DFT results

ordered Ge0.5Sn0.25Si0.25O2 [Pmmm] by rigid-ion Morse (force field) → G_Hill 141.8 GPa, Young's modulus (Voigt–Reuss–Hill average) 362.5 GPa, highest Γ-point phonon frequency of the simulation cell 972.4 1/cm, enthalpy of mixing ΔH_mix from the Pmmm end members GeSiO4 and GeSnO4 12.89 meV per atom
Mg3Zn3Te5Se [P31m] by PET-OMat-S+D3(BJ) (machine-learned potential) → G_Hill 15.14 GPa, Young's modulus (Voigt–Reuss–Hill average) 40.64 GPa, highest Γ-point phonon frequency of the simulation cell 297.6 1/cm, enthalpy of mixing ΔH_mix from the P3m1 end members MgZnTe2 and MgZnSe2 21.95 meV per atom, polycrystalline Poisson's ratio ν (Hill average) 0.342, isotropic aggregate V_P 3.694 km s⁻¹
zirconium silicate [I41/amd] by PBE0@PBE → calculated energy band gap 7.6 eV [expt.: band gap = 6.5 eV (body-centred tetragonal, approximate)]
MnFeNi [P3m1] by MACE-MPA-0 (machine-learned potential) → bulk modulus 129 GPa
AuCu5, film, in (001) orientation,, about 13 Å thick ({111} on the underlying cubic axes), with Ni for the outermost Cu by DFT-LDA → density of electronic states g(E) within roughly 0.2 eV on either side of the Fermi level 1.026 states/eV per atom, spin polarization near E_F -60.17 %, maximum local spin moment 0.519 μ_B
PAsO4 [Pnma] by rev-vdW-DF2 → calculated smallest direct gap 4.767 eV
Bi3SbSe3Te3 [Cm], (010) surface, 8.5 Å film by SCAN → ionization energy 5.0 eV
ordered Hg0.5Zn0.5Se0.5Te0.5 (11-20) surface [P3m1], 8.6 Å film by LAK (remark: doubtful: it includes the strain energy of another functional's geometry) → surface energy γ 0.2 J/m^2
Mo [Im-3m] by BLYP → density of electronic states g(E) within roughly 0.2 eV on either side of the Fermi level 0.691 states/eV per atom, average electron speed at the Fermi level 7.493 10⁵ m/s
NbW2MoSe8 [Pmm2], V_{W}[0] center (site 1 of 2), 24-atom cell, from the pure elements by GGA-PBEsol (remark: doubtful: it includes the strain energy of another functional's geometry) → E_form 4.8 eV
ilmenite-type lithium niobate [R-3] by GGA-PBEsol → mean atomic volume 11 Å^3/atom [expt.: volume = 11.26 Å³/atom (diffraction)]
SrZn2AsSb [P3m1] by GGA-PBEsol → density of electronic states g(E) within roughly 0.4 eV on either side of the Fermi level 0.060 states/eV per atom
Fe4HfMnO8 [F-43m] by GGA-PBEsol (remark: not the ground state; doubtful: the cell and its end members may not have kept one structure) → enthalpy of mixing ΔH_mix from the Fd-3m end members Fe2HfO4 and Fe2MnO4 36.41 meV per atom
ordered Sr0.5Ca0.5O [R-3m], As_{O} center, 1 in 14 by PBE+D3(BJ) → cell spin magnetic moment 1 μ_B, maximum local spin moment 0.266 μ_B
SnSiO4 [Cmmm], (010) surface, 9.8 Å film by GGA-PBEsol (remark: doubtful: it includes the strain energy of another functional's geometry) → surface energy γ 1.3 J/m^2
ordered Sc0.5Ga0.5N [R-3m] by PET-OMAD-S (machine-learned potential) → mean atomic volume 10 Å^3/atom
Ga3N2P [P3m1], V_{N}[0] center (site 1 of 4), 36-atom cell, from the pure elements by GGA-PBEsol → E_form 1.9 eV
Ge2SiC [P3m1], (11-20) surface, 3.5 Å film by GGA-PBEsol → average nearest-neighbor distance ⟨d_NN⟩ 2.019 Å, separation of the film's two opposite outermost atomic planes 2.881 Å, minimum interatomic distance 1.762 Å
ZrOs [Pm-3m], (110) surface, 9.3 Å film by GGA-PBE → density of electronic states g(E) within roughly 0.2 eV on either side of the Fermi level 0.779 states/eV per atom
antimony sulfobromide [Pnma], V_{Br}[0] center, 24-atom cell, from the pure elements by PBE+D3(BJ) → E_form 2.5 eV
ordered GaP0.5Sb0.25As0.25 [I-4] by SevenNet-l3i5 (machine-learned potential) → polycrystalline transverse sound velocity 2.635 km s⁻¹, Θ_D (elastic) 305.0 K
NiCo2S4 [I41/amd] by GGA-PBEsol → a 6.497 Å, c 9.205 Å
RhO2 [P42/mnm], Al substituting for Rh, 1 in 8 by GGA-PBE → energy of substitution -4.9 eV
Ge2SbGaTe5 [P3m1] by rev-vdW-DF2 → formation energy from the elements -0.1 eV per atom
Cs2MnH3F3 [Fmm2] by revPBE (remark: doubtful) → effective mass of electrons 2.34 m₀
L12 PtAu3 [Pm-3m] by GGA-PBEsol (remark: doubtful) → density of electronic states g(E) within roughly 0.4 eV on either side of the Fermi level 0.439 states/eV per atom, ΔH_mix from the Fm-3m end members Pt and Au 41.93 meV per atom
rutile TiO2 [P42/mnm], (101) surface, 5.0 Å film by GGA-PBE → surface energy γ 0.8 J/m^2 [expt.: TiO2 (rutile, P42/mnm): mean surface energy = 2.2 J/m² (calorimetry)]
ScZnAlO4 [R3m], (11-20) surface, 6.4 Å film by GGA-PBE → ionization energy 6.1 eV
ordered In0.2Ga0.4Al0.4Sb [R3m] by PET-OMat-S (machine-learned potential) → formation energy from the elements -0.1 eV per atom
B3NP2 (1 0 0) surface [Imm2], 7.5 Å film by vdW-DF-cx (remark: doubtful: it includes the strain energy of another functional's geometry) → surface energy γ 1.6 J/m^2
Pd2Si [P-62m], (10-10) surface, 22.4 Å film by GGA-PBE (remark: doubtful: it includes the strain energy of another functional's geometry) → surface energy γ 1.4 J/m^2
Sr2PdO3, film, in (001) orientation,, about 13 Å thick, with Ba for the outermost Sr by GLLB-SC → calculated energy band gap 0.9 eV